First-principles data

Task: estimate the DFT (LDA) result for YScSi2O7 (C2) (+0.75% biaxial strain in the (001) plane) (remark: doubtful).
Answer: hole mass (harmonic mean over directions) 2.304 m_e

Q: What does DFT (LDA) give for Nb₂HfPb₃O₉ (Cmmm)?
A: The density of states within about 0.4 eV of the Fermi level is 0.303 states/eV per atom.

Q: What does DFT-PBE give for Sn₂GeSi₃N₈ (Pm) (uniaxial [001] strain of -1.2%)?
A: The volume is 12.6 Å³ per atom.

Q: What does revPBE give for Zr₂SrBaO₆ (P4/mmm)?
A: The electron effective mass is 0.51 electron masses.

Task: estimate the PW91 result for Mo₂Hf₂CN (Cmmm) (constrained to the Ti₂Mo₂CN lattice).
Answer: calculated band gap 0.00 eV

Task: estimate the DFT-PBE result for CuTa₂ (P4/mmm).
Answer: volume 18.2 Å³ per atom

Q: What does hybrid DFT (HSE06) give for Li2O (Pn-3m)?
A: The calculated smallest direct gap is 4.760 eV.

Task: estimate the DFT-PBE result for Nb3V2CN4 (Amm2) (+3% biaxial strain in the (010) plane).
Answer: density of states within about 0.2 eV of the Fermi level 0.418 states/eV per atom

Task: estimate the EAM (force field) result for Cu₅W (P6₃22).
Answer: volume 12.5 Å³ per atom

Task: estimate the Stillinger-Weber (force field) result for 8H-ZnS (-1.6% equibiaxial strain in (0001)).
Answer: volume 19.5 Å³ per atom
Experiment gives unstrained ZnS (8-layer polytype, P63mc) a volume of 19.71 Å³/atom (diffraction).

Q: What does DFT-PBE give for TlSr (Pm3̄m) (+2.4% (001) biaxial strain, out-of-plane dimension fixed)?
A: The density of states within about 0.2 eV of the Fermi level is 0.588 states/eV per atom, the mean Fermi velocity is 7.692 10⁵ m/s, the energy relative to the unstrained cell is 8.162 meV/atom and the mean in-plane stress, positive in tension is 1.370 GPa.

Task: estimate the DFT (LDA) result for Zr₃Si₃N₈ (R3) (-4.5% equibiaxial strain in (0001)).
Answer: calculated band gap 2.59 eV